Calculated properties

Within DFT-HSE06, ordered Cs0.5K0.5MgSb0.25As0.75 [No. 107] is found to have a unit-cell edge length a of 6.606 Å, a lattice constant c of 17.09 Å, a mass density of 3.506 g cm⁻³ and an average nearest-neighbor distance of 3.024 Å.

Within DFT-PBEsol, AgCuHgSnS4 [No. 82] (remark: without LO-TO splitting) is found to have an ω_max(Γ) of 329 1/cm.

Within DFT-r2SCAN, Ta3Mn2 [No. 166] is found to have a volume of 15.0 Å³/atom.

CdInGaSe2Te2 [C2] (+2.4% uniaxial strain along [001], other dimensions held) was studied in AM05, where its strain-induced change in total energy equals 1.933 meV/atom and its σ_uniaxial (tensile > 0) equals 0.929 GPa.

Li2ThBr6 [No. 162] was studied in rVV10 (remark: doubtful), where its directionally averaged hole effective mass (harmonic mean) equals 1.079 m_0.

Within DFT (LDA), MnZnSe2 [No. 166] (remark: not the ground state) is found to have a magnetic moment of 1.21 μB per atom.

Within r2SCAN+D3(BJ), MgLa2TiO6 [C2/m] (+2.4% uniaxial strain along [001]) is found to have a volume of 12.1 Å³/atom. In the lab, unstrained MgLa2TiO6 (P21/c) shows a volume of 12.10 Å³/atom (diffraction).

Within DFT-PBEsol, Ti3MoSi2 [No. 65] is found to have a B_0 of 168 GPa.